DFT results

HSE06 hybrid DFT gives ScAl3O6 (space group P-6m2) (constrained to the ScGa3O6 lattice) a calculated energy gap of 4.20 eV. HSE06 hybrid DFT predicts that HgSb2S4 (space group C2/m) has a calculated energy gap of 2.09 eV. DFT-LDA predicts that ZnZr3Ti2 (space group P4/mmm) (on the lattice of MgZr3Ti2) has a calculated energy gap of 0.00 eV. r2SCAN meta-GGA predicts that Mg3Sc2Fe (space group P4/mmm) has a calculated energy gap of 0.00 eV. PBEsol+D3 predicts that LaPbSbO6 (space group P312) (+2% biaxial strain in the (11-20) plane) has a calculated energy gap of 2.19 eV. TM predicts that CuAl7 (space group P-1) (constrained to the AgAl7 lattice) has a calculated energy gap of 0.00 eV. HISS+SOC gives Ti4PAsBiSb (space group P2/m) a calculated energy gap of 0.00 eV. GGA-PBEsol gives Mg2HfZr7Zn2 (space group I4mm) (+3% uniaxial deformation along [001], cell otherwise fixed) a calculated energy gap of 0.00 eV. GGA-PBEsol gives Mg2Ge2PBiAs2 (space group C2) a calculated energy gap of 0.38 eV. SG4 predicts that InAl2N3 (space group P-3m1) (-0.8% uniaxial strain along [11-20]) has a calculated energy gap of 2.54 eV. PBE0 gives Pb4MgS4Se (space group R-3m) a calculated energy gap of 1.28 eV. r2SCAN meta-GGA predicts that LaYGaIn (space group F-43m) has a calculated energy gap of 0.00 eV. MGGAC gives Sn4TiS4Se6 (space group P3m1) (at 2 gigapascals) a calculated energy gap of 0.67 eV. MGGAC gives CsZnTlF4 (space group I4mm) a calculated energy gap of 4.56 eV. r2SCAN meta-GGA gives Rb2SnZn2Te4 (space group C2/m) a calculated energy gap of 0.63 eV. HSEsol predicts that Ca4Al3CoO10 (space group C2) has a calculated energy gap of 2.45 eV. HSE06 hybrid DFT predicts that fluorite-type NiSi2 (ε_biax = +2.25% in the (110) plane, all other strains zero) has a calculated energy gap of 0.00 eV. PBEsol0 predicts that rhombohedral beta-CuCNS has a calculated energy gap of 4.09 eV. Measurements on CuCNS (R3m) find a band gap of 3.6 eV (beta, hexagonal (rhombohedral), powder, UV-visible absorption). r2SCAN meta-GGA predicts that 3R-AgAlO2 (shear strain of +3% between the [0001] and [11-20] directions) has a calculated energy gap of 1.85 eV. In the lab, unstrained AgAlO2 (3-layer polytype, R-3m) shows a band gap of 3.2 eV (powder, diffuse reflectance). DFT-LDA predicts that Ti2PtIrCu2Al2 (space group P-4m2) has a calculated energy gap of 0.00 eV. vdW-DF3-opt2 predicts that MgP4 (space group P21/c) (at 10 GPa) has a calculated energy gap of 0.16 eV. optB88-vdW predicts that BaMn2Bi2 (space group I4/mmm) has a calculated energy gap of 0.16 eV. r²SCANh gives AgAuS (space group P21/m) (biaxially strained by +1% in the (100) plane) a calculated energy gap of 0.86 eV. GW (G0W0 from PBEsol) predicts that Mg3Zn2O5 (space group I4/mmm) has a calculated energy gap of 4.07 eV.